Computed values

| compound | symmetry | case | functional | computed minimum direct band gap [eV] | experimental value |
|---|---|---|---|---|---|
| InGaMgO4 (indium gallium magnesium oxide) | #160 | - | PBE0 | 4.575 | - |
| Ga2AlN3 (gallium aluminum nitride) | #156 | (11-20)-oriented surface, slab thickness = 8.0 Å | DFT-HSE06 | 2.884 | Ga2AlN3 (alloy, P63mc): band gap = 4.09 eV (film, photoluminescence peak) |
| GeSi5 | Imm2 | (010) surface, 17.4 Å film, hydrogen-capped | HSE06@PBE | 1.419 | - |
| GeO3Zn ilmenite | - | (11-20)-oriented surface, slab thickness = 5.0 Å | DFT-PBE | 1.920 | - |
| rhombohedral MoS2 | - | two-dimensional crystal, 3-layer | DFT-r2SCAN | 1.734 | - |
| pyrite-type AlHO2 | - | (001)-oriented surface, slab thickness = 11.9 Å | HSE06@PBE | 6.026 | - |
| In2AlAs3 (indium aluminum arsenide) | #119 | - | DFT-PBEsol | 0.266 | - |
| InAl2N3 (indium aluminum nitride) | #156 | (11-20)-oriented surface, slab thickness = 9.8 Å | DFT-r2SCAN | 1.510 | - |
| KS2Sb | #15 | - | PBE0@PBE | 3.002 | band gap = 1.67 eV (polycrystal, 300 K, database entry flagged as not calculated) |
| anticotunnite Rb2S | - | (010)-oriented surface, slab thickness = 5.0 Å | PBE0@PBE | 2.709 | - |
| In2GaAlO6 (indium gallium aluminum oxide) | #148 | (11-20)-oriented surface, slab thickness = 10.5 Å | HSE06@PBE | 3.008 | - |
| GeSe6Sn2 | #162 | - | LAK | 0.894 | - |
| wurtzite GaP | #186 | (10-10)-oriented surface, slab thickness = 13.4 Å | HSE06@PBE | 2.225 | GaP (P63mc): band gap = 2.19 eV (nanostructure, film, 10 K, photoluminescence excitation) |
| Cd2Zn3S5 | R3m | - | DFT-PBE | 1.304 | - |
| InN | F-43m | (110) surface, 7.1 Å film | DFT-HSE06 | 1.336 | bulk InN (zincblende, F-43m): band gap = 0.61 eV (direct) |
| zinc-blende SZn | - | (110)-oriented surface, slab thickness = 5.7 Å | PBE0@PBE | 4.398 | bulk SZn (zincblende, F-43m): band gap = 3.68 eV (300 K) |
| TaVO5 (tantalum vanadium oxide) | #11 | (010)-oriented surface, slab thickness = 7.4 Å | DFT-HSE06 | 3.193 | - |
| orthorhombic BaF2 | #62 | (001)-oriented surface, slab thickness = 8.0 Å | HSE03 | 7.533 | bulk BaF2 (fluorite, Fm-3m): smallest direct gap = 11.0 eV (single crystal, Γ15-Γ1 interband transition, above exciton peak, reflection spectra) |
| MgS (magnesium sulfide) | #186 | - | HSE06@PBE | 4.375 | - |
| MoSSe | #156 | two-dimensional crystal, layer number N = 1 | PBE+D3(BJ) | 1.660 | - |
| BaCl2 (barium chloride) | - | (10-10) surface slab, ~14 Å thick, outermost Cl replaced by F | HSE06@PBE | 6.234 | - |
| SnS2 (tin sulfide) | #227 | (001)-oriented surface, slab thickness = 13.2 Å | PBE0@PBE | 2.413 | bulk SnS2 (CdI2 type (C6), P-3m1): smallest direct gap = 2.88 eV (direct transition, optical absorption) |
| YSc2N3 (yttrium scandium nitride) | #63 | (001)-oriented surface, slab thickness = 11.7 Å | BLYP | 0.282 | - |
| CdBiS2Br | C2/m | (010) surface, 4.0 Å film | DFT-r2SCAN | 2.718 | - |